Simulation summary

r2SCAN run on tetragonal SrCuO2 (remark: without LO-TO splitting) finished: highest phonon wavenumber at q = 0 (without LO–TO splitting) = 517 cm^-1; vs lab value: SrCuO2 (Cmcm): highest zone-centre phonon = 580 cm⁻¹ (single crystal, polarized far-infrared reflectivity fit)
PBEsol run on Al4InP4Sb (I-4) finished: ΔH_f = -0.4 eV atom⁻¹
r2SCAN+D3(BJ)-ATM run on ordered AlP0.5Sb0.5 (Pmc21, #26), +2.4% strain along [001], no Poisson relaxation (remark: doubtful) finished: static dielectric constant = 11
evGW0@PBEsol run on AgCd2GaTe4 (I-42m, #121) finished: theoretical electronic band gap = 1.2 eV
AM05 run on D022 VAl3, biaxially strained by -0.5% in the (110) plane finished: density of states within about 0.2 eV of the Fermi energy = 0.251 states/eV per atom, mean magnitude of the group velocity on the Fermi surface = 2.005 10⁵ m/s, E_strain = 0.806 meV per atom, average in-plane stress (tensile positive) = -1.739 GPa
r2SCAN run on TiZr2Mo (Fm-3m, #225) finished: average volume per atom = 19 Å^3/atom
PBEsol run on Li2SrTiO4 (I-42m) finished: static dielectric constant = 10
r2SCAN run on CdSc2O4 (Fd-3m, #227) finished: highest phonon frequency at q = 0 for the cell used in the calculation = 639.4 cm^-1
PBEsol run on Ni2Ge2STe3 (R3m, #160) finished: lowest ω_opt(Γ) (< 0 if imaginary) = 18.74 cm^-1
rVV10 run on ordered Hf0.5Ti0.5Te2 (P2/m, #10), P = 4.5 GPa finished: average volume per atom = 27 Å^3/atom
GAM run on Ti5Sn (Cmmm, #65) finished: average volume per atom = 18 Å^3/atom
HSE06 run on WAlN2 (P3m1, #156) finished: average volume per atom = 11 Å^3/atom